DFT results

| Formula | Space group | System | Method | Remark | Result | experimental value |
|---|---|---|---|---|---|---|
| CaYNi2As2 | P-3m1 | neutral As vacancy, 24-atom cell, from the pure elements | PET-OMAD-S (machine-learned potential) | - | formation energy 3.9 eV | - |
| rutile GeO2 | P42/mnm | Br substituting for O, 1 in 16 | DFT (PBEsol) | - | substitution energy 6.3 eV | - |
| MgN6 | Fddd | - | HLE16 | - | calculated band gap 4.7 eV | - |
| tetragonal NbHfO4 | #113 | neutral Nb-site vacancy (V_Nb), 24-atom supercell | DFT (PBEsol) | doubtful: a missing or small moment may come from starting with too little spin, or none | density of states within about 0.4 eV of the Fermi level 0.398 states/eV per atom | - |
| Ag3Sn | P63/mmc | - | PET-MAD-S 1.6 (machine-learned potential) | - | volume 19 Å³/atom | Ag3Sn (Pmmn): volume 18.49 Å³/atom (diffraction) |
| CsRbHg3Sn2S8 | P1 | - | HISS+SOC | - | volume 31 Å³/atom | - |
| YAg2Al | Fm-3m | (110) surface, 9.5 Å film | DFT (PBEsol) | - | density of states within about 0.2 eV of the Fermi level 0.551 states/eV per atom | - |
| CaPtGa2 | Cmcm | (001) surface, 13.8 Å film | r2SCAN+SOC | - | work function 4.2 eV | - |
| orthorhombic PtK2I2Br2 | #65 | - | TPSS | doubtful: it includes the strain energy of another functional's geometry | formation energy -1.1 eV/atom | - |
| RbTlI2 | R3m | - | vdW-DF-cx | - | mean electron effective mass 0.39 m_e | - |
| rhombohedral Y3N2 (11-20) surface | #166 | 3.5 Å thick film | DFT (PBEsol) | - | surface energy 1.1 J/m2 | - |
| triclinic W2La2O9 | - | Ge dopant on a W site (Ge_W) (5-fold site), substitution level 1/4 | hybrid DFT (HSE06) | doubtful: two programs disagree under PBEsol | substitution energy 6.4 eV | - |